Calculated properties

1. monoclinic Mn-Fe-Co-Ni compound MnFeCoNi (space group #10), (001) in-plane biaxial strain of -2.25%: DFT (PBE) a-axis length 4.262 angstrom, b 2.417 angstrom, cell parameter along the c axis 4.380 angstrom, volumetric mass density 8.924 g/cm3, avg. NN distance rNN 2.417 angstrom, minimum distance from Mn to its nearest neighbors 2.417 angstrom
2. PtS2, sheet: HSE06@PBE calculated bandgap energy 2.6 eV
3. Sn4S5Se3 (space group Cm), -2.4% biaxial strain in the (001) plane: DFT (PBEsol) (remark: doubtful: the gap is so narrow that the bands may be inverted) conduction-band effective mass 0.27 m0
4. monoclinic In3AlP2As2 (space group #8), +4.5% biaxial strain parallel to (100), zero out-of-plane strain: DFT-LDA strain energy 46.83 meV/atom, average of the two in-plane principal stresses (tension taken as positive) 6.047 GPa
5. tetragonal BeZnSnGeP4 (space group #82), strained +2.25% in shear between [001] and [110]: DFT-LDA calculated bandgap energy 0.9 eV
6. Mn2HgSn (space group Pmmm): DFT (PBE) density of states N(E) averaged over approximately EF ± 0.4 eV 0.661 states/eV per atom, maximum spin magnetic moment on a single atom 3.513 μB
7. Cd2SnSe3 (space group P-3m1), on the lattice of Pb2SnSe3: DFT (PBE) elastic constant C44 7.05 GPa, ν (Hill average) 0.372, longitudinal sound speed in the polycrystalline material 2.446 km s⁻¹, isotropic aggregate VS 1.103 km s⁻¹, θD^el 120.1 K
8. cubic perovskite CaVO3, under 3 GPa: DFT (PBE) a-axis length 3.784 angstrom, volumetric mass density 4.259 g/cm3, avg. NN distance rNN 2.049 angstrom, minimum distance from V to its nearest neighbors 1.892 angstrom, largest V–ligand distance in the first coordination shell 1.892 angstrom, ΔV/V0 -1.530 %; vs experiment: CaVO3 (cubic perovskite, Pm-3m) at ambient pressure: a = 3.76 Å; CaVO3 (perovskite type, Pnma) at ambient pressure: density = 4.291 g/cm³ (X-ray cell volume)
9. orthorhombic Ta2NbCN2 (space group #38): DFT (PBE) density of states N(E) averaged over approximately EF ± 0.2 eV 0.238 states/eV per atom
10. monoclinic TaW3Se6Te2 (space group #6): PBE+D3(BJ) mean atomic volume 21 A^3/atom
11. tetragonal cadmium mercury sulfide (CdHgS2) (space group #115): RPBE Voigt–Reuss–Hill shear modulus 15.62 GPa, E_VRH 42.22 GPa, elastic constant C11 73.59 GPa, elastic constant C12 26.99 GPa, elastic constant C13 41.61 GPa
12. trigonal In3BN4 (space group #156): DFT (PBEsol) (remark: doubtful: the gap is so narrow that the bands may be crossed or inverted) calculated minimum direct band gap 0.140 eV
13. SnAl4 (space group R-3m): PET-OMat-S (machine-learned potential) elastic constant C44 1.77 GPa
14. β-trilithium phosphate (space group #31), uniaxial strain ∥ [001]: +2.4%, transverse dimensions constant: DFT (PBEsol) calculated minimum direct band gap 5.737 eV; vs experiment: unstrained Li3PO4 (Pnma): optical gap = 8.16 eV (single crystal, 293 K, optical absorption edge at K = 100 cm-1)
15. zabuyelite (Li2CO3) (space group C2/c), +2.4% biaxial strain in the (001) plane: HSE06@PBE calculated bandgap energy 7.2 eV; vs experiment: unstrained Li2CO3 (C2/c): optical gap = 7.5 eV (roughly, between 7.1 and 7.6 eV by the onset's assumed shape, at 295 K, by reflection electron energy loss spectroscopy)
16. trigonal BeCdNCl (space group #156), under 5 GPa: DFT (PBEsol) calculated bandgap energy 0.5 eV